Calculated properties

r2SCAN gives BaO6SrTi2 (space group Fm-3m) (+0.5% (001) biaxial strain) an average volume per atom of 12 Å³ per atom.
PET-MAD-S 1.6 (machine-learned potential) gives GeO8SiSn2 (space group P1) (+1.6% (010) biaxial strain) an average volume per atom of 18 Å³ per atom.
In experiments on CSi (R3m), the volume is 10.33 Å³/atom (diffraction). rVV10 predicts that CSi (space group P-6m2) has an average volume per atom of 17 Å³ per atom.
r2SCAN predicts that In3N6ScY2 (space group C2) ([001] axis strained uniaxially by +2.4%) has an average volume per atom of 13 Å³ per atom.
Experiment gives unstrained BaSe (Fm-3m) a volume of 35.94 Å³/atom (diffraction). r²SCAN+D3(BJ) gives rock-salt BaSe (space group Fm-3m) (+1.5% (001) biaxial strain) an average volume per atom of 37 Å³ per atom.
PBEsol predicts that MoN2W (space group P-3m1) has an average volume per atom of 10 Å³ per atom.
PBEsol gives Hg2F (space group P-3m1) an average volume per atom of 18 Å³ per atom.
Experimentally, GeS2 (I-42d) has a volume of 22.88 Å³/atom (diffraction). PBE+D3(BJ) gives tetragonal GeS2 (space group I-42d) an average volume per atom of 23 Å³ per atom.